Computed values

Q: What does DFT-PBEsol give for Ta5MoC6 (C2/m)?
A: The average volume per atom is 10.8 Å³/atom.

In the lab, ZrSiS (P4/nmm) at ambient pressure shows a volume of 16.86 Å³/atom (diffraction).
Q: What does CHGNet 0.3.0 (machine-learned potential) give for ZrSiS (P4/nmm) (at 6 GPa)?
A: The average volume per atom is 16.6 Å³/atom.